{"formula": "GaP", "case": "(110) slab, film 7.8 angstroms in thickness", "xc": "DFT-PBE", "ionization potential [eV]": 5.37, "experiment": "ionisation energy = 6.01 eV ((110) face)"}
{"formula": "monoclinic Mn2BiSbSe4I2", "sg": "Cm", "xc": "DFT-PBEsol", "directionally averaged hole effective mass (harmonic mean) [m_e]": 0.985, "largest local magnetic moment (spin contribution) [Bohr magnetons]": 4.252, "E_mix (ref. MnSbSe2I and MnBiSe2I, both C2/m) [meV atom⁻¹]": 0.361}